Computed values

wurtzite ZnTe was studied in HSE06 with spin-orbit coupling, where its HSE06 band-gap energy (SOC included) equals 1.87 eV, its HSE06 spin splitting at the valence band maximum equals 0.000 meV, its VBM k-linear spin-splitting strength (HSE06+SOC) equals 0.00 eV Å, its relative weight of the Rashba component in the HSE06 valence-band-edge spin texture equals 0.00 %, its HSE06 spin-splitting energy ΔE at the CBM equals 0.000 meV and its linear spin-splitting coefficient at the conduction band minimum (HSE06) equals 0.07 eV Å. In the lab, ZnTe (P63mc) shows a band gap of 2.3 eV (nanostructure, micro-photoluminescence of single nanowires at room temperature). Within HSE06 with spin-orbit coupling, BiTeI in P3m1 is found to have a HSE06 band-gap energy (SOC included) of 0.44 eV, a HSE06 spin splitting at the valence band maximum of 245 meV, a HSE06 spin-splitting energy ΔE at the CBM of 315 meV, a linear spin-splitting coefficient at the conduction band minimum (HSE06) of 3.49 eV Å, a relative weight of the Rashba component in the HSE06 conduction-band-edge spin texture of 100 % and a proportion of conduction band edge spin polarization along one axis, HSE06 hybrid functional of 50 %. Experiment gives BiTeI (P3m1) a band gap of 0.38 eV (trigonal layered ambient-pressure phase).